First-principles data

orthorhombic Rh3CuSn2 in Cmmm by DFT (PBEsol) -> theoretical density 11.14 g/cc, DOS at the Fermi level 0.34 per eV per atom
orthorhombic ordered Rb0.5Na0.5Pd2P2 in Pmc21 by DFT (r2SCAN) -> magnetic moment per atom 0.00 μB/atom
trigonal GaAlSeS2 in P-3m1 by optB86b-vdW -> formation enthalpy -0.85 eV atom⁻¹
hexagonal ScMo2CN2 in P63/mmc, (0001) face by RPBE -> dissociative chemisorption energy of CH4 with fragments on neighbouring sites at the RPBE level -1.80 eV
cubic BeAlB in F-43m, (110) face by r2SCAN+rVV10 -> workfunction 4.47 eV
tetragonal Tl2HgSnTe4 in I-42m by DFT (PBEsol) -> formation enthalpy -0.20 eV atom⁻¹
orthorhombic LiLaSn in Pnma, (101) face by RPBE -> ΔE_N (RPBE) -1.55 eV
GdY2Zn3 in P-3m1 by DFT (r2SCAN) -> magnetic moment per atom 1.36 μB/atom
hexagonal SnTaSe2 in P-6m2 by DFT (r2SCAN) -> cell volume per atom 23.6 Å³/atom
orthorhombic LaPtZn in Pnma by DFT (r2SCAN) -> calculated Eg 0.00 eV
Pt/Ir(111) at 170 °C and 1000 Pa by our DFT code (PBE) -> E_exch with layer 2 (minimum) 0.48 eV, O + H reaction barrier 0.85 eV, OH + H reaction barrier 0.25 eV, cleaning time (log10 of the value in seconds) -2.99
cubic Pb3Sn in Pm-3m, (100) face by r2SCAN+rVV10 -> surface formation energy 0.48 J/m²
cubic KBa4B3N6 in Im-3m by DFT (r2SCAN) -> calculated direct band gap 2.94 eV
monoclinic GaAlO3 in C2/m by r2SCAN+rVV10 -> calculated direct band gap 4.46 eV; vs measured: GaAlO3 (alloy, R-3c): band gap = 6.45 eV (film, XPS energy-loss onset)
trigonal Ba2PtAg in P-3m1 by DFT (r2SCAN) -> magnetic moment per atom 0.00 μB/atom
Ge in GaN by VASP (PBE+U) -> level position in the gap, Et − E_VBM 1.640 eV, temperature of the DLTS peak 1370 K, radiative electron-capture coefficient Cn 0.164 10⁻¹³ cm³/s
cubic TiNH in F-43m by r2SCAN+rVV10 -> magnetic moment per atom 0.00 μB/atom
hexagonal TlAs4O6I in P6/mmm by r2SCAN+rVV10 -> theoretical density 5.46 g/cc, energy relative to the most stable decomposition products -3 meV atom⁻¹, E_coh 3.97 eV atom⁻¹
beta-GeSe2 by optB86b-vdW -> calculated direct band gap 1.37 eV; vs measured: band gap = 2.5 eV (crystalline)
CaMnCuP2 in P3m1 by r2SCAN+rVV10 -> theoretical density 4.09 g/cc, energy relative to the most stable decomposition products 37 meV atom⁻¹, E_coh 4.18 eV atom⁻¹, DOS at the Fermi level 0.44 per eV per atom
Σ5(210) symmetric tilt grain boundary of Cu with segregated Ag and O by DFT (PBE) -> work per unit area to separate the interface into two free surfaces 1.70 J/m², segregation energy E_seg -0.891 eV per solute, ΔE_seg of the most weakly bound solute -0.553 eV
orthorhombic HfSb2 in Pnnm, (101) face by DFT (r2SCAN) -> workfunction 4.83 eV
tetragonal InSnO3F in P42/m by a learned potential, on slabs that it relaxed and DFT didn't -> Wulff-averaged surface energy from slabs optimized by a machine learning interatomic potential without DFT relaxation 0.53 J/m², surface area share of the dominant form in the equilibrium morphology (slabs relaxed by ML potential, not DFT) 80 %, flatness of the Wulff construction from slabs optimized with a machine-learned interatomic potential and not with DFT 1, equilibrium crystal shape (ECS) elongation from MLFF-relaxed slabs without DFT relaxation 2.65, equilibrium morphology sphericity (slabs optimised by ML potential, not by DFT) 0.77
rhombohedral ordered Ba0.5Sr0.5O in R-3m by DFT (r2SCAN) -> theoretical density 5.57 g/cc, energy relative to the most stable decomposition products 23 meV atom⁻¹, E_coh 5.22 eV atom⁻¹
ScOF in Pca21 by DFT (r2SCAN) -> bulk elastic modulus 148 GPa
⅓ CH3 + ⅓ CN + ⅓ P on Si(111) at −0.5% strain by VASP (PBE) (remark: counted from the hydrogen-terminated face) -> surface stress change 2.07 N/m
tetragonal AgLuS2 in I41md by DFT (r2SCAN) -> magnetic moment per atom 0.00 μB/atom
C14 Laves phase KAg2 by DFT (r2SCAN) -> cell volume per atom 24.1 Å³/atom
trigonal InSnAsO6 in P312 by hybrid DFT (HSE06) -> calculated direct band gap 3.27 eV
orthorhombic NbPSe in Immm by hybrid DFT (HSE06) -> calculated Eg 0.00 eV
B-doped Si with a dopant concentration of 4×10¹⁴/cm³ and +0.32% strain by VASP (PBEsol) -> impurity ionization energy 36.0 meV, RMS radius 2.96 nm, carrier freeze-out point 62.0 K
CaPdSb in F-43m, (110) surface by DFT (r2SCAN) -> surface formation energy 0.77 J/m²